Calculated properties

Hf3ZrO8 (space group I-42m) (on the lattice of Hf3TiO8) was studied in rVV10+U (remark: doubtful), where its hole mass (harmonic mean over directions) equals 1.262 m_e.
CdMgTe2 (space group P3m1) was studied in PBE, where its density equals 4.599 g/cm³, its mean distance to the nearest neighbour equals 2.838 Å, its lattice constant a equals 4.644 Å, its lattice constant c equals 30.30 Å and its mean distance from the Mg site to its 4 nearest neighbours equals 2.826 Å.
Within r²SCAN, ordered Sn0.5Ge0.5 (space group P63mc) is found to have an elastic constant C44 of 29.36 GPa, a Poisson's ratio (Hill average) of 0.233, a Vickers hardness (empirical estimate) of 5.435 GPa, a longitudinal speed of sound in a polycrystal of 4.314 km/s, a transverse speed of sound in a polycrystal of 2.546 km/s and an elastic Debye temperature of 274.6 K.
Ag (space group Im-3m) was studied in EAM (force field), where its elastic constant C11 equals 94.32 GPa, its elastic constant C12 equals 102.1 GPa and its elastic constant C44 equals 55.37 GPa.
cubic perovskite KNbO3 (uniaxial strain ε = +1.2% along [111]) was studied in PBE, where its energy relative to the unstrained cell equals 1.306 meV/atom and its uniaxial stress, positive in tension equals 2.853 GPa.
Ge2Ga2Se5 (space group P-3m1) was studied in r²SCAN (remark: doubtful: it includes the strain energy of another functional's geometry), where its formation energy equals -0.34 eV/atom.
A two-dimensional crystal of In2PBr (+1.2% in-plane biaxial strain) was studied in PBEsol, where its energy relative to the unstrained cell equals 1.951 meV/atom and its mean in-plane stress, positive in tension equals 1.021 N/m.
Within r2SCAN+D3(BJ), ordered InSe0.625S0.375 (space group P3m1) is found to have a volume of 28.4 Å³/atom.
Within r²SCAN, SbFe7O12 (space group Cm) is found to have a net magnetic moment of 0.25 μB/atom.
Experimentally, Mo0.5W0.5Se2 (monolayer, P63/mmc) has an optical gap of 1.65 eV (monolayer, 12 K, photoluminescence). WMoSe4 (space group P-6m2) (on the lattice of WMoS4) was studied in rev-vdW-DF2, where its theoretical band gap equals 0.56 eV.
A two-dimensional crystal of ZrSnS4 was studied in PBE, where its ionization energy equals 6.47 eV.
Within PBEsol, In2AsSb (space group P-4m2) is found to have a formation energy of -0.12 eV/atom.